With r²SCAN with the gap of HSE06, with independent particles, we obtain for Hf2SnO6 (space group P42/mnm) a maximum principal long-wavelength index of refraction of 2.05 and an effective single-oscillator energy of 10.2 eV.

With Boltzmann transport with scattering in proportion to the density of states (r²SCAN's bands fitted to HSE06's, with spin-orbit coupling), we obtain for Cu₃O (copper oxide) (space group P4₂/nnm) (temperature: 600, bands: hse06, doping: 21) a thermoelectric power for 10²¹ electrons/cm³ at 600 K assuming a relaxation time inversely proportional to the density of states of 21 uV/K and a Seebeck coefficient at 600 K and a hole concentration of 10²¹ cm⁻³ with a scattering rate proportional to the density of states of -31 uV/K.

Calculations on P₂O₅ (space group P321) (temperature: 300, grain: 20) with Boltzmann equation in r²SCAN yield an average lattice thermal conductivity at 300 K from the Boltzmann transport equation with r2SCAN of 17.68 W m⁻¹ K⁻¹, a smallest eigenvalue of the κL tensor at 300 K (r2SCAN-BTE) of 14.28 W m⁻¹ K⁻¹, a ratio of maximum to minimum directional lattice thermal conductivity at 300 K from the Boltzmann transport equation with the r2SCAN functional of 1.36, a mean ratio of phonon line width to phonon frequency at 300 K (DFT-BTE, r2SCAN) of 1.05 %, a coherence fraction κC/(κP + κC) at 300 K from r2SCAN BTE calculations of 2.29 % and an average lattice thermal conductivity at 300 K for a grain size of 20 nm (r2SCAN) of 6.3 W m⁻¹ K⁻¹.

With AMSET without the carriers' screening of phonons (r²SCAN's bands fitted to HSE06's, with spin-orbit coupling), we obtain for YInSe₂ (yttrium indium selenide) (space group R3̄m) (temperature: 600, bands: hse06, carriers: holes, doping: 19) an AMSET thermopower at 600 K for 10¹⁹ cm⁻³ hole doping of 218 uV/K, an AMSET-calculated p-type power factor maximized over carrier concentration at 600 K of 3.0 μW/(cm K²), a maximum p-type power factor along the best axis at 600 K from AMSET of 5.0 μW/(cm K²), a p-type power factor anisotropy at 600 K (AMSET, best-axis peak over worst-axis value at the same doping) of 2.5 and a maximum p-type thermoelectric figure of merit at 600 K (assumed κL) of 0.15.

In experiments on Li2O2 (P63/mmc), the optical gap is 3.0 eV (powder, 295 K, UV/Vis diffuse reflectance). Calculations on Li₂O₂ (lithium oxide) (space group P6̄2m) with HSE06 hybrid DFT yield a calculated band gap of 4.23 eV.

Calculations on HfCo₇ intermetallic (space group P4/mmm) with r2SCAN meta-GGA yield a mass per unit volume of 10.38 g cm⁻³, a signed distance to the hull of all other phases (positive above) of 83 meV/atom, an atomization energy per atom of 4.96 eV atom⁻¹ and an electronic DOS g(EF) of 0.51 per eV per atom.

Calculations on FeW6O12 (space group R3) with r2SCAN meta-GGA yield a total magnetic moment per atom of 0.00 μ_B/atom.

With r2SCAN meta-GGA, we obtain for Li5Cu2Si2 (space group P-3m1) a modulus of rigidity (G) of 40 GPa and a modulus of elasticity of 96 GPa.

Calculations on Ti₃Ta intermetallic (space group Fm3̄m) with r²SCAN+rVV10 yield a cell volume per atom of 17.3 Å³/atom.

With r2SCAN meta-GGA, we obtain for V₆GeAs (space group Pm3̄) an Allen-Dynes logarithmic average frequency ωln calculated with the r2SCAN functional of 24.7 meV, an intrinsic London penetration depth calculated with r²SCAN of 83 nm, an intrinsic coherence length ξ0 from r²SCAN of 12 nm, a superconducting gap variation over the Fermi surface (r2SCAN) of 45 %, a λ⟨ω²⟩ (r2SCAN) of 658 meV² and a thermodynamic critical field μ₀H_c(T = 0 K) of 252 mT.

In experiments on SrRu2O6 (P-31m), the band gap is 0.4 eV (single crystal, 10 K, Ru L3 RIXS). Calculations on SrRu2O6 (space group P-31m) with HSE06 hybrid DFT yield a calculated smallest valence-to-conduction band separation at the same k-point of 2.48 eV and a calculated band gap with SOC of 2.32 eV.

Calculations on Au₂InAlTe₄ (gold indium aluminum telluride) (space group I4̄) with r2SCAN meta-GGA yield a K0 of 52 GPa.